Computed values

In2Ag3Sn2 [C2/m, No. 12] by DFT (PBE) → average nearest-neighbor distance at the 6-coordinate Ag site 2.973 Å
cubic perovskite SrRuO3 by DFT (PBEsol) (remark: doubtful) → formation energy per atom -1.85 eV/atom
CaF2 [Fm-3m, No. 225], +2.4% biaxial strain in the (001) plane, other dimensions held by DFT (PBE) → orientationally averaged electronic relative permittivity εr,∞ 2.267; vs experimental value: unstrained CaF2 (fluorite, Fm-3m): electronic permittivity 2.05 (300 K, FT-IR reflectivity and transmittance with Lorentz fit)
FeNiB2 [I-4m2] by MS2 → net magnetic moment μ 0.29 μ_B/atom
In8GeSiO16 [P-1], at 6 GPa by DFT (PBE) → electron effective mass m* 0.21 m₀
rock salt AgCl [Fm-3m, No. 225] by DFT (PBE) → computed bandgap energy 0.90 eV; vs experimental value: band gap 3.0 eV
rock salt NaBr, -0.75% biaxial strain in the (111) plane by DFT (PBE) → low-frequency dielectric constant 6.8; vs experimental value: unstrained NaBr (Fm-3m): static permittivity 6.28 (tabulated)
GaSe, sheet, -1.5% uniaxial strain in its plane, at right angles to a shortest lattice vector by MACE-MPA-0 (machine-learned potential) → strain energy 1.433 meV atom⁻¹, uniaxial stress (tension positive) -0.973 N/m
CaScMn2O6 [Pmn21] by r2SCAN meta-GGA → net magnetic moment μ 0.70 μ_B/atom
HfPtS4 [P2/m, No. 10], +1.5% biaxial strain in the (100) plane, other dimensions held by SevenNet-0+D3(BJ) (machine-learned potential) (remark: without LO-TO splitting) → highest-frequency Γ mode without LO–TO splitting 330 1/cm
Ge-I by DFT (PBEsol) → bulk modulus B 68 GPa; vs experimental value: bulk modulus 77.2 GPa (isothermal)
Ga2AlN3 [Imm2, No. 44] by r2SCAN meta-GGA → volume per atom 11.0 Å³/atom
HgZn3S4 [P-4m2, No. 115] by HSE06@PBE → computed bandgap energy 2.26 eV
GaScO3 [R-3c, No. 167], on the lattice of InScO3 by r²SCANh → computed bandgap energy 3.84 eV
stannite Cu2MnSnS4 [I-42m], +2.25% biaxial strain in the (001) plane by PET-OMat-S (machine-learned potential) → strain energy 4.443 meV atom⁻¹, ⟨σ∥⟩ (tension positive) 1.512 GPa
Cd4Se3S [Pm-3m, No. 221], on the lattice of Sn4Se3S by DFT (PBEsol) (remark: doubtful) → electronic DOS in a window of about ±0.2 eV centered on the Fermi energy 0.186 states/eV per atom